First-principles data

rMS-RPBEl gives Sc3Ga (space group P63/mmc, No. 194) a density of states within about 0.2 eV of the Fermi level of 1.670 states/eV per atom.
AM05 gives TiVCSi (space group P-3m1, No. 164) (uniaxially strained by -2.4% along [0001], zero transverse strain) a density of states within about 0.2 eV of the Fermi level of 0.415 states/eV per atom, an energy relative to the unstrained cell of 8.079 meV/atom and a uniaxial stress, positive in tension of -9.365 GPa.
LAK predicts that CoNi2InSb (space group P-6m2) (+1.5% uniaxial strain along [1-100]) has a density of states within about 0.2 eV of the Fermi level of 0.838 states/eV per atom.
LDA (VWN) gives Fe4Co2PdNi (space group P4mm, No. 99) (at 6 gigapascals) a density of states within about 0.2 eV of the Fermi level of 1.014 states/eV per atom, a spin polarisation near the Fermi level of -62.68 % and a largest spin moment on one atom of 2.704 μB.
LAK gives Fe4Ir2GaGe (space group P-4m2, No. 115) a density of states within about 0.2 eV of the Fermi level of 0.539 states/eV per atom, a spin polarisation near the Fermi level of -39.48 % and a largest spin moment on one atom of 3.050 μB.
optPBE-vdW predicts that Hf5Se3S (space group Cm, No. 8) has a density of states within about 0.2 eV of the Fermi level of 0.475 states/eV per atom.
HSE06 hybrid DFT predicts that AlGaTe2 (space group P4/nmm, No. 129) (-0.5% equibiaxial strain in (001)) (remark: doubtful: the k-mesh, or the interpolation on it, may be too coarse) has a density of states within about 0.2 eV of the Fermi level of 0.379 states/eV per atom.
DFT (PBEsol) predicts that Mn2VS4 (space group C2/m, No. 12) has a density of states within about 0.2 eV of the Fermi level of 0.757 states/eV per atom, a spin polarisation near the Fermi level of -35.24 % and a largest spin moment on one atom of 2.035 μB.
DFT (PBEsol) gives A15 Mo3Pt (-2% equibiaxial strain in (001)) a density of states within about 0.2 eV of the Fermi level of 0.958 states/eV per atom, an energy relative to the unstrained cell of 23.40 meV/atom and a mean in-plane stress, positive in tension of -12.67 GPa.
r2SCAN meta-GGA gives ScTiPd6 (space group P4/mmm, No. 123) (+2% equibiaxial strain in (001)) (remark: doubtful) a density of states within about 0.2 eV of the Fermi level of 0.423 states/eV per atom.
r2SCAN meta-GGA gives TaNbW4 (space group C2/m) a density of states within about 0.2 eV of the Fermi level of 0.377 states/eV per atom.
r2SCAN meta-GGA gives Mg5Y (space group P6/mmm, No. 191) a density of states within about 0.2 eV of the Fermi level of 0.509 states/eV per atom and an energy relative to the Cmmm structure of 40.84 meV/atom.
AM05 gives Ta2Ir3Co3 (space group Pm, No. 6) (lattice fixed to that of Mo2Ir3Co3) a density of states within about 0.2 eV of the Fermi level of 0.671 states/eV per atom.
HSE06 hybrid DFT predicts that Fe2NiB2 (space group P4/mbm, No. 127) has a density of states within about 0.2 eV of the Fermi level of 0.242 states/eV per atom, a spin polarisation near the Fermi level of -32.44 % and a largest spin moment on one atom of 2.703 μB.
DFT-LDA gives Ir5Co (space group Cmmm, No. 65) a density of states within about 0.2 eV of the Fermi level of 1.087 states/eV per atom.
r2SCAN meta-GGA gives Ta5Cr4 (space group I4/mmm, No. 139) a density of states within about 0.2 eV of the Fermi level of 0.818 states/eV per atom.
r2SCAN meta-GGA predicts that Y2HfCu6 (space group P6/mmm, No. 191) has a density of states within about 0.2 eV of the Fermi level of 0.659 states/eV per atom.
WC predicts that Zr2Ti4GeAs2 (space group Amm2, No. 38) has a density of states within about 0.2 eV of the Fermi level of 0.545 states/eV per atom.
DFT-LDA predicts that Cs2NbI6 (space group Fm-3m, No. 225) (-2.4% equibiaxial strain in (110)) (remark: doubtful: a missing or small moment may come from starting with too little spin, or none) has a density of states within about 0.2 eV of the Fermi level of 1.036 states/eV per atom.
revTPSS predicts that TiCoCuNi (space group F-43m, No. 216) (lattice fixed to that of TiCoCuAl) has a density of states within about 0.2 eV of the Fermi level of 1.093 states/eV per atom, a mean Fermi velocity of 2.488 10⁵ m/s, a spin polarisation near the Fermi level of -15.41 % and a largest spin moment on one atom of 1.301 μB.
PBEsol+SOC gives Mn3Ge (space group Pm-3n) (on the lattice of Mo3Ge) a density of states within about 0.2 eV of the Fermi level of 1.263 states/eV per atom, a largest spin moment on one atom of 3.176 μB and a largest orbital moment on one atom, in size of 0.007 μB. When Mn3Ge (P63/mmc) is measured, the ordered moment is 2.5 μB (for Mn, roughly, at 100 K, by neutron diffraction, on a powder).
AM05 predicts that Zr2S3 (space group C2/m, No. 12) has a density of states within about 0.2 eV of the Fermi level of 0.480 states/eV per atom.
WC predicts that Pt3Cu4 (space group R3m, No. 160) has a density of states within about 0.2 eV of the Fermi level of 0.509 states/eV per atom.
optB88-vdW predicts that Ni3Rh3Al2 (space group Pmmm, No. 47) has a density of states within about 0.2 eV of the Fermi level of 1.036 states/eV per atom, a spin polarisation near the Fermi level of -11.06 % and a largest spin moment on one atom of 0.275 μB.
HSEsol gives Sc2TaCo (space group Imm2, No. 44) (+2% equibiaxial strain in (010)) a density of states within about 0.2 eV of the Fermi level of 0.453 states/eV per atom, a mean Fermi velocity of 4.617 10⁵ m/s, an energy relative to the unstrained cell of 11.77 meV/atom and a mean in-plane stress, positive in tension of 5.111 GPa.
r2SCAN meta-GGA gives CrTi2NbN4 (space group I-4m2, No. 119) a density of states within about 0.2 eV of the Fermi level of 0.395 states/eV per atom, a spin polarisation near the Fermi level of 9.84 % and a largest spin moment on one atom of 2.861 μB.
DFT-LDA predicts that MoCoGe (space group P63mc) (at 6 GPa) has a density of states within about 0.2 eV of the Fermi level of 1.056 states/eV per atom.
DFT (PBEsol) predicts that MoPd4Ag (space group Pmmm) (+1.2% biaxial strain in the (010) plane) has a density of states within about 0.2 eV of the Fermi level of 0.587 states/eV per atom, an energy relative to the unstrained cell of 2.954 meV/atom and a mean in-plane stress, positive in tension of 2.632 GPa.
rev-vdW-DF2 gives CrAs2Se6 (space group R3, No. 146) a density of states within about 0.2 eV of the Fermi level of 0.517 states/eV per atom and a largest spin moment on one atom of 2.466 μB.
DFT (PBEsol) predicts that Zr3Ge (space group Pm-3n, No. 223) (lattice fixed to that of Nb3Ge) has a density of states within about 0.2 eV of the Fermi level of 1.181 states/eV per atom, a shear modulus (Hill average) of 70.55 GPa, a Young's modulus (Hill average) of 191.4 GPa, an elastic constant C11 of 378.9 GPa, an elastic constant C12 of 143.9 GPa and an elastic constant C44 of 49.49 GPa.
DFT (PBEsol) gives SrAg2Ga3 (space group P6/mmm, No. 191) a density of states within about 0.2 eV of the Fermi level of 0.279 states/eV per atom.
rev-vdW-DF2 gives HfTa2S2Se4 (space group P3m1, No. 156) (+4.5% equibiaxial strain in (0001)) a density of states within about 0.2 eV of the Fermi level of 0.713 states/eV per atom, an energy relative to the unstrained cell of 52.10 meV/atom and a mean in-plane stress, positive in tension of 7.668 GPa.